When Se₂TeZn (I4̄3m, cubic) is calculated with r2SCAN, the cell volume per atom is 31.1 Å³/atom. When Mo₂O₁₁V₂ (P1, triclinic) is calculated with r²SCAN+U, the cell volume per atom is 13.2 Å³/atom. We ran r2SCAN on Hg₂Th (P6₃/mmc, hexagonal) and found that its cell volume per atom is 25.9 Å³/atom. In the lab, Hg2Th (P63/mmc) shows a volume of 25.12 Å³/atom (diffraction). We ran r²SCANh on GeN₄SnZn₂ (I4̄, tetragonal) and found that its cell volume per atom is 12.3 Å³/atom. We ran rev-vdW-DF2 on FNO₄S (R3m, rhombohedral) and found that its cell volume per atom is 15.1 Å³/atom. We ran r2SCAN on Mn3Al18C11 (P2/c) and found that its cell volume per atom is 12.1 Å³/atom. When BiFLa₂O (I4̄m2, tetragonal) is calculated with r2SCAN, the cell volume per atom is 22.6 Å³/atom. When Al₃CaF₁₂NO₂ (R3̄m, rhombohedral) is calculated with r²SCAN+rVV10, the cell volume per atom is 14.1 Å³/atom.